Computed values

Al2NP (P3m1) by LDA -> enthalpy of formation -0.81 eV atom⁻¹
La2Zn6Pb3Si (P-6m2) by revTPSS (remark: doubtful: it includes the strain energy of another functional's geometry) -> enthalpy of formation -0.03 eV atom⁻¹
Ta2W3Mo2 (Fmm2) by PET-OMat-S (machine-learned potential) -> enthalpy of formation -0.05 eV atom⁻¹
InGaSSe (R3m) by PBE+D3(BJ) -> enthalpy of formation -0.55 eV atom⁻¹
Ba2PbTi3O9 (P3m1) by MACE-MPA-0 (machine-learned potential) -> enthalpy of formation -2.98 eV atom⁻¹
Sb4SeS5, sheet by MACE-MPA-0 (machine-learned potential) -> enthalpy of formation -0.22 eV atom⁻¹
scheelite LuVO4 by GGA-PBE -> enthalpy of formation -2.96 eV atom⁻¹
lautite (CuAsS) by LDA (remark: doubtful: it includes the strain energy of another functional's geometry) -> enthalpy of formation -0.25 eV atom⁻¹ [experimental value: formation enthalpy -64.3 kJ/mol (at 298 K, by electromotive force measurements)]
Ge5C3 (P-43m) by GGA-PBEsol -> enthalpy of formation 0.59 eV atom⁻¹
NbRu2Al (P4/mmm) by MACE-MPA-0 (machine-learned potential) -> enthalpy of formation -0.57 eV atom⁻¹
In5PAs4 (R3m) by PET-MAD-S 1.6 (machine-learned potential) -> enthalpy of formation -0.38 eV atom⁻¹
Mo3Fe3Ge2 (Pmmm) by rSCAN (remark: doubtful: it includes the strain energy of another functional's geometry) -> enthalpy of formation 0.06 eV atom⁻¹